First-principles data

SrCu2O2 in #141 by LDA -> formation energy -1.58 eV atom⁻¹
spessartine garnet Mn3Al2Si3O12 by B3LYP -> unit-cell edge length a 11.699 Å; vs expt.: a = 11.614 Å (spessartine, synthetic end member)
xenotime ErPO4 by B3LYP (remark: the highest of several in any direction) -> νLO(Γ) 1182 1/cm
Cs2AgF4 in #64 by r2SCAN+D3 -> mean atomic volume 20.9 A^3/atom; vs expt.: Cs2AgF4 (I4/mmm): volume 21.27 Å³/atom (diffraction)
cubic BaSnO3 by rVV10 -> elastic stiffness constant C33 254 GPa, elastic stiffness constant C44 90.2 GPa, elastic stiffness constant C66 90.2 GPa
IrO2 in #136 by B3LYP -> net spin moment 0.08 μB/atom
Tl2SnS3 in #12, at the r2SCAN+rVV10 geometry by QSGW -> computed smallest direct gap 2.26 eV; vs expt.: band gap 1.44 eV (monoclinic)
T′-Nd2CuO4 by HSE06 -> high-frequency dielectric constant ε∞ 4.72
BaSi2O5 in Pnma by PBE0 -> formation energy -3.06 eV atom⁻¹; vs expt.: formation enthalpy -2553.1 kJ/mol (298 K)
C in Fd-3m by vdW-DF2 -> elastic stiffness constant C33 1018 GPa, elastic stiffness constant C44 522 GPa, elastic stiffness constant C66 522 GPa; vs expt.: C44 576 GPa (cubic, single crystal)
β-Ga2O3 in C2/m by rev-vdW-DF2 -> shear modulus (isotropic average) 70.6 GPa, tensile modulus (isotropic) 185 GPa, Poisson's ratio (polycrystalline average) 0.309, elastic stiffness constant C11 214 GPa, elastic stiffness constant C12 111 GPa, elastic stiffness constant C13 122 GPa; vs expt.: shear modulus 79.9 GPa (single crystal, resonant ultrasound spectroscopy), Young's modulus 228 GPa (β, 298 K, Voigt average of measured single-crystal stiffnesses), Poisson's ratio 0.31 (single crystal, resonant ultrasound spectroscopy)
CaTi2O4-type MgCr2O4 by PBE+D3 -> μ_spin(Cr) 2.24 μ_B; vs expt.: MgCr2O4 (I41/amd): ordered moment 2.08 μB (for Cr, neutron diffraction)